Computed values

r²SCAN+D3(BJ) predicts that trigonal Pt3SSe5 in P31m has a mean atomic volume of 21 A^3/atom.
vdW-DF3-opt1 gives trigonal GaTlSTe in P3m1 (+2% (0001) biaxial strain) a mean atomic volume of 29 A^3/atom.
PET-OMat-S (machine-learned potential) predicts that orthorhombic In2MoSbO8 in Cmmm has a mean atomic volume of 13 A^3/atom.
PET-MAD-S 1.6 (machine-learned potential) predicts that S in P3221 has a mean atomic volume of 28 A^3/atom. When S (Fddd) is measured, the volume is 25.78 Å³/atom (diffraction).
rev-vdW-DF2 gives VSnTaS6 in Cm a mean atomic volume of 20 A^3/atom.
HSE06 predicts that cubic Tl3Pu in Pm-3m (+1.5% (111) biaxial strain) has a mean atomic volume of 28 A^3/atom.
LDA gives fcc argon in Fm-3m a mean atomic volume of 30 A^3/atom.
PET-OMat-S (machine-learned potential) gives Ir7Sn in Fm-3m a mean atomic volume of 15 A^3/atom.
r2SCAN gives trigonal silver gallium oxide in P3m1 a mean atomic volume of 12 A^3/atom. In experiments on AgGaO2 (Pna21), the volume is 13.59 Å³/atom (293 K, diffraction).
r2SCAN predicts that Cd3Zn2Se2Te3 in Imm2 has a mean atomic volume of 30 A^3/atom.
HSE06 predicts that Ba3SrPb2O6 in P-3m1 has a mean atomic volume of 21 A^3/atom.
PET-OMat-S (machine-learned potential) gives monoclinic Al2Cu6CoRu3 in Cm a mean atomic volume of 13 A^3/atom.
r2SCAN predicts that tetragonal hafnia (+1.6% uniaxial deformation along [110]) has a mean atomic volume of 11 A^3/atom. In the lab, unstrained HfO2 (P21/c) shows a volume of 11.53 Å³/atom (diffraction).
PBEsol gives orthorhombic Zn2PbO3 in Immm a mean atomic volume of 12 A^3/atom.
LDA gives Ba4Mg3Zn in P4/mmm (+2.4% biaxial strain in the (001) plane) a mean atomic volume of 36 A^3/atom.
r2SCAN predicts that monoclinic Sc2Y3SiTe5 in C2/m (-0.8% (010) biaxial strain) has a mean atomic volume of 29 A^3/atom.
HSE06 gives monoclinic ordered Sc2Te0.75Se2.25 in C2 (+3% (010) biaxial strain) a mean atomic volume of 27 A^3/atom.
HSE06 predicts that delta-potassium hexafluoroaluminate (starting from the Immm structure) has a mean atomic volume of 16 A^3/atom.
HSE06 predicts that NiAs-type aluminum arsenide has a mean atomic volume of 18 A^3/atom. Measurements on AlAs (F-43m) find a volume of 22.67 Å³/atom (diffraction).
r2SCAN predicts that trigonal Ga2In4N3As3 in P3m1 (+0.75% (0001) biaxial strain) has a mean atomic volume of 20 A^3/atom.
r²SCAN+rVV10 predicts that trigonal GeP4S7 in P-3m1 has a mean atomic volume of 18 A^3/atom.
PBEsol gives tetragonal FeMn7 in I4/mmm a mean atomic volume of 11 A^3/atom.
r2SCAN gives tetragonal Mo4NbAl3 in P4/mmm (-1.5% (100) biaxial strain) a mean atomic volume of 15 A^3/atom.
EAM (force field) predicts that cubic Pd3Al in Pm-3m has a mean atomic volume of 15 A^3/atom.
LAK gives orthorhombic PbPd in Cmcm a mean atomic volume of 24 A^3/atom.
LDA predicts that W in Fd-3m (+2.25% biaxial strain in the (001) plane) has a mean atomic volume of 16 A^3/atom. Measurements on unstrained W (Im-3m) find a volume of 15.85 Å³/atom (298 K, diffraction).
SG4 gives WC-type tantalum mononitride a mean atomic volume of 11 A^3/atom. Measurements on TaN (P-6m2) find a volume of 10.78 Å³/atom (diffraction).
r2SCAN gives trigonal Mo2VSi3C6 in P3m1 (+1% uniaxial deformation along [1-100]) a mean atomic volume of 11 A^3/atom.
PBEsol gives Ag2InAlS2TeSe in P1 a mean atomic volume of 25 A^3/atom.
EAM (force field) gives monoclinic NiPtCoFe in P2/m a mean atomic volume of 12 A^3/atom.
rev-vdW-DF2 predicts that rhombohedral Ir3MnO8 in R-3m has a mean atomic volume of 12 A^3/atom.
PET-MAD-S 1.6 (machine-learned potential) gives TaNb7 in Immm a mean atomic volume of 18 A^3/atom.